Calculations on PbMg$_2$GeN$_4$ (Pmn2$_1$, no. 31) with HSE yield a computed band gap of 1.80 eV.

With G0W0 with spin-orbit coupling, we obtain for ZnAlAsSe (R3m, no. 160) a computed band gap of 2.75 eV.

With HSE, we obtain for CsTeSe$_3$ (P2$_1$/c, no. 14) a computed band gap of 1.28 eV.

With r2SCAN+rVV10, we obtain for TiSn4O10 (P-421m) a computed band gap of 2.11 eV.

With HSE, we obtain for Ba$_3$Ta$_2$O$_8$ (R$\bar{3}$m, no. 166) a computed band gap of 6.06 eV.

With r²SCAN, we obtain for HgIn$_4$Te$_3$ (P2/c, no. 13) a computed band gap of 0.00 eV.

With HSE, we obtain for Tl$_2$GeS$_3$ (P$\bar{1}$, no. 2) a computed band gap of 2.60 eV. In experiments on it, the band gap is 2.3 eV.

With r2SCAN+rVV10, we obtain for InAsF$_6$ (R$\bar{3}$, no. 148) a computed band gap of 3.69 eV.

Calculations on Cs$_2$CrO$_4$ (Pnma, no. 62) with HSE yield a computed band gap of 4.66 eV.

With r2SCAN+rVV10, we obtain for In$_8$BiAs$_7$ (F$\bar{4}$3m, no. 216) a computed band gap of 0.00 eV.

With GW (G0W0@r2SCAN), we obtain for LiBC (P6$_3$/mmc, no. 194) (start: r²SCAN) a computed band gap of 1.70 eV.

With HSE, we obtain for Ba$_2$MgMoO$_6$ (Fm$\bar{3}$m, no. 225) a computed band gap of 3.47 eV. Experiment gives Ba2MgMoO6 (Fm-3m) a band gap of 2.7 eV (powder, diffuse reflectance).

Calculations on NbSe2Cl2 (P-1) with r2SCAN+rVV10 yield a computed band gap of 1.17 eV.

With DD-r2SCANH with spin-orbit coupling, we obtain for SiSeS (P2$_1$/c, no. 14) a computed band gap of 4.20 eV.

With GW (G0W0@r2SCAN), we obtain for Cd$_3$BeS$_4$ (I$\bar{4}$2m, no. 121) (start: r²SCAN) a computed band gap of 3.05 eV.

With HSE, we obtain for NaNdBr4 (P2/c) (remark: 4f levels left out) a computed band gap of 4.84 eV.

With HSE, we obtain for MgSn$_2$O$_5$ (Cmcm, no. 63) a computed band gap of 3.67 eV.

With HSE, we obtain for Cs$_2$GeSe$_3$ (C2/m, no. 12) a computed band gap of 2.66 eV.

With an optimally tuned hybrid with spin-orbit coupling, we obtain for Al5As3Se3 (Cm) a computed band gap of 2.35 eV.

With r2SCAN+U, we obtain for Li$_2$VOF$_4$ (Cmcm, no. 63) a computed band gap of 0.98 eV.

With r²SCAN, we obtain for Ru$_3$Rh$_7$ (P$\bar{6}$m2, no. 187) a computed band gap of 0.00 eV.

With HSE, we obtain for Sc$_2$SiCl$_2$ (R$\bar{3}$m, no. 166) a computed band gap of 0.00 eV.

With r2SCAN+rVV10, we obtain for NaMn$_3$Cl$_8$ (C2/m, no. 12) a computed band gap of 0.00 eV.

With r²SCAN, we obtain for ZrMoN (P4/nmm, no. 129) a computed band gap of 0.00 eV.

Calculations on Mg2BN2Br (C2/c) with HSE yield a computed band gap of 4.62 eV.

Calculations on trigonal LiNbO$_3$ with r2SCANh yield a computed band gap of 4.89 eV. When LiNbO3 (R3c) is measured, the band gap is 4.0 eV (trigonal).

With an optimally tuned hybrid, we obtain for CaAl$_2$Si$_6$O$_{16}$ (P1, no. 1) a computed band gap of 8.88 eV.

With HSE, we obtain for MgB$_4$ (Pnma, no. 62) a computed band gap of 0.69 eV.

With HSE, we obtain for SrBe2N2 (I4/mcm) a computed band gap of 3.06 eV.

With GW (G0W0@r2SCAN), we obtain for Li$_2$Ti$_4$O$_9$ (P$\bar{3}$c1, no. 165) a computed band gap of 4.95 eV.

With HSEsol, we obtain for CuAl$_5$Se$_8$ (F$\bar{4}$3m, no. 216) a computed band gap of 1.70 eV.

With HSE, we obtain for Al$_2$CS (R$\bar{3}$m, no. 166) a computed band gap of 2.31 eV.